Ag2CdSnTe4 (#121) was studied in WC, where its R at 589 nm equals 30.27 %, its RI at 589 nm equals 3.227, its k at 589 nm equals 0.803, its RI at 193 nm equals 1.225 and its k at 193 nm equals 1.963.

Within PBEsol, AlCo4GeTi2 (#123) is found to have a R at 589 nm of 55.27 %, a RI at 589 nm of 5.068, a k at 589 nm of 2.916, a RI at 193 nm of 1.641 and a k at 193 nm of 2.172.

C2GaInNb4 (#187) was studied in PBEsol, where its R at 589 nm equals 46.65 %, its RI at 589 nm equals 3.767, its k at 589 nm equals 2.349, its RI at 193 nm equals 2.091 and its k at 193 nm equals 2.494.

Within vdW-DF2, HgTe (#194) (4 GPa) is found to have a R at 589 nm of 41.78 %, a RI at 589 nm of 3.305, a k at 589 nm of 2.043, a RI at 193 nm of 1.225 and a k at 193 nm of 1.527. As measured, HgTe (F-43m) at ambient pressure has a refractive index of 3.7.

Within r²SCAN, O6Sn2W (#136) (remark: doubtful: two programs disagree under PBEsol) is found to have a R at 589 nm of 19.88 %.

CaCu3O4 (#223) was studied in r²SCAN, where its R at 589 nm equals 27.12 %, its RI at 589 nm equals 1.685, its k at 589 nm equals 1.428, its RI at 193 nm equals 1.291 and its k at 193 nm equals 1.059.

AgAu3In5 (#119) was studied in PBEsol, where its R at 589 nm equals 71.21 %, its RI at 589 nm equals 2.128, its k at 589 nm equals 4.448 and its k at 193 nm equals 1.573.

rhombohedral LaAlO3 (R-3c) (+1.5% shear strain between [0001] and [11-20]) was studied in HSE06+BSE, where its R at 589 nm equals 13.42 % and its RI at 589 nm equals 2.156. In experiments on unstrained LaAlO3 (R-3c), the refractive index is 2 (at 1240 nm, spectroscopic ellipsometry).

AgBaPTe4 (#82) was studied in HSE06, where its R at 589 nm equals 21.42 %, its RI at 589 nm equals 2.537, its k at 589 nm equals 0.635, its RI at 193 nm equals 1.713 and its k at 193 nm equals 1.415.

Within r²SCAN, VCr2 (P21/m) (on the lattice of VMo2) is found to have a R at 589 nm of 61.62 %, a RI at 589 nm of 4.408, a k at 589 nm of 4.086, a RI at 193 nm of 0.881 and a k at 193 nm of 2.573.

Within LAK, Si2WZr2 (#127) (+1.6% (001) biaxial strain) is found to have a R at 589 nm of 49.94 %, a RI at 589 nm of 3.420, a k at 589 nm of 2.791, a RI at 193 nm of 2.322 and a k at 193 nm of 2.140.

Within PBEsol, Cu7Si2 (#164) (3 GPa) is found to have a R at 589 nm of 47.87 %, a RI at 589 nm of 2.431, a k at 589 nm of 2.623, a RI at 193 nm of 1.521 and a k at 193 nm of 2.057.